Calculated properties

At the GW (G0W0@PBE) level, rock-salt CsH (Fm-3m) shows a computed band gap of 4.33 eV. When it is measured, the band gap is 4.4 eV (at zero pressure).
According to DFT (PBE), Ni3Sn (R-3m) (on the lattice of Ni3Fe) has a computed band gap of 0.00 eV. In experiments on unstrained Ni3Sn (P63/mmc), the band gap is 0 eV (a metal, no gap).
At the WC level, Mo2RhNiAl4 (No. 166) (at 4 gigapascals) shows a computed band gap of 0.00 eV.
At the DFT (PBE) level, TaNb3P4 (No. 5) (-3% (001) biaxial strain) shows a computed band gap of 0.00 eV.
At the DFT (PBEsol) level, SiGe5N8 (No. 6) (+1.6% equibiaxial strain in (001), other strain components zero) shows a computed band gap of 2.02 eV.
According to DFT (PBE), a sheet of TaWS4 (-1.5% biaxial strain in its plane) has a computed band gap of 0.00 eV.
According to DFT-LDA, Ta2VC3 (No. 139) (-0.75% (001) biaxial strain) has a computed band gap of 0.00 eV.
According to DFT (PBE), ZrSi3O8 (No. 143) (at 1.5 gigapascals) has a computed band gap of 5.24 eV.
According to DFT (PBEsol), zirconium ditelluride (No. 141) (constrained to the SnTe2 lattice) has a computed band gap of 0.00 eV.
According to DFT (PBE), Ru7Co (No. 123) (ε_[001] = -0.8%, uniaxial) has a computed band gap of 0.00 eV.
According to PBE0@PBE, GeSnO2 (No. 99) has a computed band gap of 2.03 eV.
According to HSE06 hybrid DFT, rubidium zinc fluoride (No. 221) has a computed band gap of 6.47 eV.
At the DFT (PBEsol) level, Cu2SiP2 (No. 47) (at 5 gigapascals) shows a computed band gap of 0.00 eV.
According to HSE06+SOC, TaRuSb (F-43m) has a computed band gap of 1.23 eV.
At the rev-vdW-DF2 level, GeSi3C3Sn (No. 156) (-1% (0001) biaxial strain) shows a computed band gap of 0.00 eV.
According to HSE06@PBE, SnGe3Se3Te (No. 6) (ε_[010] = -0.75%, uniaxial) has a computed band gap of 0.90 eV.
At the PBE0@PBE level, orthorhombic SZO (No. 62) (-3% strain along [010], no Poisson relaxation) shows a computed band gap of 6.48 eV.
According to DFT-LDA, stannic oxide (No. 180) has a computed band gap of 1.72 eV. As measured, SnO2 (rutile, P42/mnm) has a band gap of 3.7 eV (0 K).
At the DFT (PBEsol) level, wurtzite-derived beta-copper gallium oxide (-0.5% (100) biaxial strain) shows a computed band gap of 0.18 eV. As measured, unstrained CuGaO2 (Pna21) has a band gap of 1.47 eV (powder, diffuse reflectance absorption edge).
According to DFT (PBEsol), W4GeSi7 (No. 6) (-1.6% (001) biaxial strain) has a computed band gap of 0.00 eV.
According to HSE06 hybrid DFT, WTeMoO9 (P-3m1) (P-3m1 order with 0% unlike pairs) has a computed band gap of 2.33 eV.
At the HSE06@PBE level, a 2D sheet of Mo2SSe3 shows a computed band gap of 2.16 eV.
At the GW (G0W0@PBE) level, zinc-blende AlAs (F-43m) (+1.5% uniaxial strain along [111]) shows a computed band gap of 1.97 eV. Experiment gives unstrained AlAs (F-43m) a band gap of 2.16 eV (approximate).
At the HSE06@PBE level, W2Mo2SeTe7 (No. 156) (-1% (0001) biaxial strain) shows a computed band gap of 0.96 eV.